## MnPtNi6 (P4/mmm)
GGA-PBE results
volume: 12 Å^3/atom

## ordered AlSb₀.₂₅As₀.₇₅ (P4̄3m, no. 215)
PBEsol+D3(BJ) results
volume: 24 Å^3/atom

## VZrHf₂O₈ (Cmmm, no. 65), -1.2% (001) biaxial strain
vdW-DF results
volume: 12 Å^3/atom

## LaTaO4 (P2/c)
GGA-PBE results
volume: 14 Å^3/atom
expt.: LaTaO4 (Cmc21): volume 13.63 Å³/atom (diffraction)

## ReW (Cmmm, no. 65), +2% (100) biaxial strain
GGA-PBE results
volume: 16 Å^3/atom

## Ge₃C (P4̄m2, no. 115), +1.2% (110) biaxial strain
GGA-PBEsol results
volume: 17 Å^3/atom

## rutile HfO₂ (P4₂/mnm, no. 136)
LDA results
volume: 12 Å^3/atom
expt.: HfO2 (P21/c): volume 11.53 Å³/atom (diffraction)

## ordered Hf₀.₅Zr₀.₅Se₂ (R3̄m, no. 166)
GGA-PBEsol results
volume: 21 Å^3/atom